Calculated properties

Q: What does DFT (PBEsol) give for GaP ([110] axis strained uniaxially by +2%) (remark: without LO-TO splitting)?
A: The maximum zone-center phonon frequency (no LO-TO splitting) is 356 cm-1.
In experiments on unstrained GaP (zinc blende, F-43m), the highest zone-centre phonon is 367 cm⁻¹ (Raman spectroscopy).

Q: What does SevenNet-0+D3(BJ) (machine-learned potential) give for BC2N [Pmm2] (-2.25% (100) biaxial strain) (remark: without LO-TO splitting)?
A: The maximum zone-center phonon frequency (no LO-TO splitting) is 1183 cm-1.

Task: estimate the rVV10 result for NbV [Pm-3m] (remark: without LO-TO splitting).
Answer: maximum zone-center phonon frequency (no LO-TO splitting) 241 cm-1

Q: What does DFT (PBEsol) give for TiSi2O6 [C2] (under biaxial strain of +1% in the (100) plane, other dimensions fixed) (remark: without LO-TO splitting)?
A: The maximum zone-center phonon frequency (no LO-TO splitting) is 1102 cm-1.

Q: What does r²SCAN+rVV10 give for 2H-CrSe2 (+2% (0001) biaxial strain) (remark: without LO-TO splitting)?
A: The maximum zone-center phonon frequency (no LO-TO splitting) is 399 cm-1.

Q: What does MACE-MPA-0 (machine-learned potential) give for fluorite-type CoSi2 [Fm-3m] (-1.5% uniaxial strain along [110]) (remark: without LO-TO splitting)?
A: The maximum zone-center phonon frequency (no LO-TO splitting) is 326 cm-1.

Q: What does r2SCAN meta-GGA give for TiSi [Cmmm] (+4.5% (001) biaxial strain) (remark: without LO-TO splitting)?
A: The maximum zone-center phonon frequency (no LO-TO splitting) is 351 cm-1.

Q: What does PET-OMAD-S (machine-learned potential) give for TeMoO6 [P6/mmm] (remark: without LO-TO splitting)?
A: The maximum zone-center phonon frequency (no LO-TO splitting) is 921 cm-1.